DFT results

ordered W₀.₂₅Mo₀.₇₅S₀.₇₅Te₁.₂₅ (Pm)
functional: DFT-PBE
remark: doubtful
electron effective mass: 0.62 m_e

Mn2CoSn (F-43m)
functional: MACE-MPA-0 (machine-learned potential)
volume: 13.8 Å³/atom

body-centered cubic Ru
functional: DFT (LDA)
volume: 13.6 Å³/atom
experiment: Ru (P63/mmc): volume 13.57 Å³/atom (diffraction)

Mo2S3Se (P-3m1), +3% biaxial strain in the (0001) plane
functional: GFN1-xTB (tight binding)
remark: doubtful: it relaxed to a cell whose proportions differ from the given one's by over 8%
computed smallest direct gap: 0.812 eV

CoSi2 (P6/mmm), at 4 GPa
functional: SevenNet-l3i5 (machine-learned potential)
enthalpy relative to the P-3m1 structure: 327.1 meV/atom

ordered VS₀.₅Se₁.₅ (P3m1), (0001) plane strained biaxially by +1%
functional: DFT-PBE
magnetic moment: 0.28 μB/atom

ordered Sr₀.₅Ca₁.₅ZnN₂ (Amm2), (001) plane strained biaxially by +1.5%
functional: DFT (LDA)
electron effective mass: 0.33 m_e

LaYO₃ (P3m1)
functional: HSE06@PBE
computed band gap: 5.85 eV

ordered In₀.₇₅Ga₀.₂₅Se₀.₅S₀.₅ (P3m1), -4.5% equibiaxial strain in (0001), other strain components zero
functional: PBE+D3(BJ)
energy relative to the unstrained cell: 36.90 meV/atom
mean in-plane stress, positive in tension: -5.348 GPa

B₈N₇P (Pm), uniaxial ε_[010] = +1.6%, ε⊥ = 0
functional: PET-MAD-S 1.6 (machine-learned potential)
energy relative to the unstrained cell: 3.675 meV/atom
uniaxial stress, positive in tension: 10.92 GPa

Ca₃Ga (Fm3̄m)
functional: DFT-PBEsol
density of states within about 0.2 eV of the Fermi level: 0.716 states/eV per atom
mean Fermi velocity: 3.765 10⁵ m/s

NaLaTi₂O₆ (I4̄2m)
functional: DFT-PBEsol
remark: doubtful
hole mass (harmonic mean over directions): 1.942 m_e

half-Heusler NiMnSb (F-43m), +2.4% uniaxial strain along [001]
functional: DFT-PBEsol
magnetic moment: 1.33 μB/atom
experiment: unstrained NiMnSb (C1_b half-Heusler, F-43m): saturation moment per atom 1.33 μB

HfZrS4 (P2/m), -2% biaxial strain in the (100) plane
functional: GW (G₀W₀@PBE)
computed band gap: 1.38 eV

VN (I4/mmm), in the CrN lattice
functional: DFT-PBE
density of states within about 0.4 eV of the Fermi level: 0.862 states/eV per atom
highest zone-centre vibration of the computed cell: 512.4 cm⁻¹
largest spin moment on one atom: 0.246 μB

AgCuAl (P3m1), uniaxially strained by +2.4% along [0001]
functional: PET-OMAD-S (machine-learned potential)
energy relative to the unstrained cell: 4.655 meV/atom
uniaxial stress, positive in tension: 4.306 GPa

ordered MgGe₀.₅Si₀.₅O₃ (R3)
functional: DFT-PBE
computed smallest direct gap: 4.545 eV

Ti8Si5Ge3 (P2/m)
functional: DFT-PBEsol
lowest optical phonon at the zone centre (negative if imaginary): 53.71 cm⁻¹

cubic perovskite SrNbO3 (Pm-3m), -1% uniaxial strain along [110]
functional: PET-OMAD-S (machine-learned potential)
remark: without LO-TO splitting
highest zone-center phonon: 622 cm-1

rock salt LaS, external pressure of 0.5 GPa
functional: PET-OMAD-S (machine-learned potential)
volume: 24.6 Å³/atom
experiment: LaS (Fm-3m) at ambient pressure: volume 24.24 Å³/atom (diffraction)

IrMoO₅ (Amm2), +4.5% equibiaxial strain in (001), other strain components zero
functional: DFT-PBE
remark: doubtful
energy relative to the unstrained cell: 79.64 meV/atom

Ga₂CS (P3m1), (101̄0) plane strained biaxially by +2.4%
functional: PET-MAD-S 1.6 (machine-learned potential)
lowest optical phonon at the zone centre (negative if imaginary): 109.4 cm⁻¹

CuPt-ordered Ga2PAs (R3m)
functional: r2SCAN+D3(BJ)
lowest optical phonon at the zone centre (negative if imaginary): 72.78 cm⁻¹

ordered KTa₀.₅Nb₀.₅O₃ (Pm)
functional: MACE-MPA-0 (machine-learned potential)
volume: 13.4 Å³/atom